cubic V$_4$C$_3$N (#221), on the lattice of Ti4C3N by GGA-PBEsol → magnetic moment 0.00 μB/atom
Fe3Al (Fm-3m), at 5 GPa by r²SCAN → mean Fermi speed 3.044 10⁵ m/s, maximum local spin moment 2.532 Bohr magnetons [experimental value: Fe3Al (Fm-3m) at ambient pressure: ordered moment 1.5 μB (for Fe)]
orthorhombic silicon carbide (#25), +1.2% biaxial strain in the (010) plane by r²SCAN → cell length a 2.930 Å, cell length b 6.690 Å, unit cell dimension c 4.412 Å, ρ$_{calc}$ 3.079 g/cc, average nearest-neighbor distance ⟨d$_{NN}$⟩ 1.829 Å, minimum first-shell coordination distance d$_{min}$ of C 1.602 Å [experimental value: unstrained SiC (4-layer polytype, P63mc): density 3.2 g/cm³ (ceramic, sintered, mixed 4H/6H, powder with 1.69 wt% O)]
hcp silver, -0.5% uniaxial strain along [0001] by GGA-PBE → lowest optical-branch frequency at the BZ center (negative for an imaginary mode) 67.55 cm-1
tetragonal VBi$_2$AsO$_8$ (#82) by PET-OMat-S (machine-learned potential) → Hill-averaged shear modulus G$_H$ 42.49 GPa, isotropic Young's modulus in the Voigt–Reuss–Hill (VRH) scheme 114.8 GPa, Voigt-Reuss-Hill Poisson ratio ν$_{VRH}$ 0.351, polycrystalline P-wave velocity 5.111 km/s, polycrystalline transverse sound velocity 2.449 km/s, Debye temperature from elastic constants 347.6 K
monoclinic PtIr$_2$TiSi$_4$ (#6) by SCAN → calculated band-gap energy 0.00 eV
BiSbSeTe$_2$, two-dimensional crystal by GGA-PBEsol → cell length a 4.208 Å, average nearest-neighbor distance ⟨d$_{NN}$⟩ 2.957 Å, thickness t measured between outermost atomic centres 7.293 Å
trigonal Ga$_2$SbB$_3$As$_6$ (#156) by DFT-LDA → calculated band-gap energy 0.00 eV
monoclinic BiSbTe$_4$ (#12) by r²SCAN → density of states within about 0.4 eV of the Fermi energy 0.571 states/eV per atom
orthorhombic WTi (#65), +2% biaxial strain in the (001) plane, other dimensions held by revPBE (remark: without LO-TO splitting) → maximum zone-center phonon frequency (no LO-TO splitting) 205 cm-1
tetragonal LuLaN$_2$ (#123) by AM05 (remark: without LO-TO splitting) → maximum zone-center phonon frequency (no LO-TO splitting) 433 cm-1
trigonal Zn$_4$S$_3$Se (#156) by GGA-PBEsol → calculated direct gap E$_g$,dir 1.592 eV